Calculated properties

TaSi$_{3}$C$_{2}$Ge$_{2}$ (space group Cmm2), at 5 GPa; DFT-PBE; calculated band gap: 0.0 eV
LuCo3B2 (space group P6/mmm); DFT-PBE; volume: 11 Å³ per atom [experiment: volume 10.77 Å³/atom (diffraction)]
Ge$_{2}$AsP, two-dimensional crystal, +1.5% biaxial strain in its plane; DFT-PBE (remark: doubtful); electron affinity: 4.0 eV
RhCu$_{2}$Al$_{6}$ (space group C2/m), at 15 GPa; DFT-PBE (remark: doubtful); density of states within about 0.2 eV of the Fermi level: 0.263 states/eV per atom